| Formula | Space group | System | Functional | Cell volume per atom [Å^3/atom] | observed |
|---|---|---|---|---|---|
| orthorhombic ordered Cd$_{0.5}$Zn$_{0.5}$Se$_{0.25}$Te$_{0.75}$ | #25 | - | PBEsol | 29.4 | - |
| orthorhombic beryllium zinc telluride (BeZnTe$_{2}$) | #31 | - | r2SCAN | 25.5 | - |
| rhombohedral barium silver arsenide (Ba$_{2}$AgAs) | #166 | - | r2SCAN | 40.0 | - |
| ScLiGaAl | Pmmm | - | r2SCAN | 17.2 | - |
| rhombohedral ordered In$_{0.8}$Al$_{0.2}$P$_{0.2}$Sb$_{0.8}$ | #160 | - | AM05 | 31.9 | - |
| Cu2HgSnS4 | I-42m | - | r2SCAN | 21.3 | - |
| trigonal Ta$_{2}$Ti$_{3}$C$_{2}$N$_{3}$ | #156 | - | SevenNet-l3i5 (machine-learned potential) | 10.7 | - |
| MgSnO3 | Cmcm | - | mBEEF | 10.9 | - |
| trigonal B$_{3}$P$_{2}$Sb | #156 | - | r2SCAN+SOC | 13.8 | - |
| tetragonal ordered Mg$_{0.8}$Zn$_{0.2}$O | #139 | at 3 GPa | PBEsol | 9.3 | - |
| tetragonal intermetallic Pt$_{3}$Pd | #139 | - | MACE-MPA-0 (machine-learned potential) | 15.5 | - |
| Li2AuBr | Fm-3m | - | HSEsol | 19.0 | - |
| hexagonal intermetallic CrIr$_{5}$ | #189 | - | HSE06 | 13.5 | - |
| tetragonal ordered Mg$_{0.5}$Cd$_{0.25}$Zn$_{0.25}$Te | #115 | at 1.5 GPa | LDA | 30.2 | - |
| tetragonal platinum sulfide (PtS) | #131 | -1% uniaxial strain along [100] | PBEsol0+SOC | 18.1 | unstrained PtS (P42/mmc): volume 18.36 Å³/atom (diffraction) |
| orthorhombic vanadium iridium oxide (VIrO$_{4}$) | #65 | - | PBEsol | 10.1 | - |